HISS gives CaYC4 [Cmmm] (under uniaxial strain of +3% in the [001] direction) a volume per atom of 14.8 Å³ per atom. DFT-LDA predicts that NaSr2InI2Br4 [P1] (at p = 2 GPa) has a volume per atom of 30.8 Å³ per atom. HSE06 hybrid DFT predicts that AuIn [P63/mmc] has a volume per atom of 22.5 Å³ per atom. PET-OMAD-S (machine-learned potential) gives Al5N3P2 [R-3m] a volume per atom of 10.9 Å³ per atom. PET-OMAD-S (machine-learned potential) predicts that Ir3Si [I4/mcm] has a volume per atom of 13.6 Å³ per atom. HSE06 hybrid DFT predicts that ScAl2CNO [R-3m] (under uniaxial strain of -1.5% in the [11-20] direction) has a volume per atom of 11.0 Å³ per atom. r2SCAN meta-GGA gives AlB2N3 [Imm2] (at p = 5 GPa) a volume per atom of 7.2 Å³ per atom. GGA-PBEsol gives TiIrNiGe [I-4m2] a volume per atom of 13.3 Å³ per atom. Measurements on GeBr4 (P21/c) find a volume of 34.68 Å³/atom (93 K, diffraction). rev-vdW-DF2 predicts that GeBr4 [I-42m] has a volume per atom of 34.2 Å³ per atom. HSE06 hybrid DFT gives Sr4SiGeO8 [F222] a volume per atom of 15.6 Å³ per atom. r2SCAN meta-GGA gives Mg2PtAl [P63/mmc] a volume per atom of 17.7 Å³ per atom. GGA-PBEsol gives B5P3Sb2 [R3m] (+1% biaxial strain in the (0001) plane) a volume per atom of 14.2 Å³ per atom. vdW-DF2 predicts that TaSi [Pnma] has a volume per atom of 16.2 Å³ per atom. GGA-PBEsol predicts that Ta2VCo2Mo [C2/m] has a volume per atom of 13.9 Å³ per atom. GGA-PBEsol gives MgBiAsO4 [Cm] a volume per atom of 14.1 Å³ per atom. HSE06 hybrid DFT gives NbPd2Al [P4/mmm] (at 8 GPa) a volume per atom of 14.4 Å³ per atom.